First-principles data

| Compound | Symmetry | System | experiment | Functional | Remark | Theoretical VBM–CBM gap [eV] |
|---|---|---|---|---|---|---|
| Na2ScTiO4 | P2/m | +2.4% biaxial strain in the (001) plane | - | PBEsol | - | 0.00 |
| Sr2CrTaO6 | No. 87 | - | - | GW (G₀W₀@r²SCAN) | not the ground state | 3.22 |
| Hf2Ge | No. 140 | uniaxial strain ∥ [110]: +3%, transverse dimensions constant | unstrained Hf2Ge (I4/mcm): band gap = 0 eV (metallic, no gap) | vdW-DF3-opt1 | - | 0.00 |
| β-Zn2V2O7 | C2/m | -4.5% biaxial strain in the (001) plane | - | r2SCAN | - | 2.07 |
| divanadium pentoxide | No. 2 | - | V2O5 (Pmmn): optical gap = 2.31 eV (powder, diffuse reflectance) | GW (G₀W₀@r²SCAN) | - | 3.37 |
| Ru3Co2Ag5 | No. 166 | - | - | r2SCAN | - | 0.00 |
| Ti6CoPt | No. 139 | -2% equibiaxial strain in (001) | - | PBEsol | - | 0.00 |
| SnPtS3Te | No. 156 | - | - | TPSS | - | 0.00 |
| MnCo2Al3 | No. 139 | - | - | r²SCAN+SOC | doubtful | 0.00 |
| carbon diselenide | No. 167 | at p = 1 GPa | - | LC-ωPBE | - | 7.61 |
| Sn3WTe2S2Se4 | No. 6 | - | - | HSE06 | - | 0.00 |
| YHf2Al4 | No. 139 | +1.6% equibiaxial strain in (001) | - | BEEF-vdW | - | 0.00 |
| K4LiCuAsBi | No. 8 | - | - | r2SCAN | - | 1.12 |
| C10H4F2O2S | No. 62 | at p = 1.5 GPa | - | DD-PBE0 | - | 5.65 |
| C4H6O2S2 | No. 2 | - | - | HSE06+D3(BJ) | - | 3.74 |
| Fe2Ga2O5 | No. 164 | alternating spin-up and spin-down (11-20) planes | - | PBEsol+SOC | - | 0.00 |
| KCoAu3C6N6 | No. 149 | - | - | vdW-DF2 | - | 0.00 |
| TiP2O6F2 | No. 147 | - | - | DD-RSH-CAM | - | 7.32 |
| La4H11F | Cm | - | - | r²SCAN-L | - | 1.41 |
| Sc3Pd2Zn3Ga | P-6 | - | - | r2SCAN | - | 0.00 |
| ordered CaS0.25Se0.75 | No. 166 | - | - | MS-PBEl | - | 2.66 |
| D019 V3Sn | - | - | V3Sn (A15, Pm-3n): band gap = 0 eV (a metal, no gap) | HISS | - | 0.00 |
| sanmartinite (zinc tungsten oxide) | - | -1% equibiaxial strain in (010) | - | HSE06 | - | 4.43 |
| AgInGa5 | P4/mmm | - | - | PBEsol+D3(BJ)+SOC | - | 0.00 |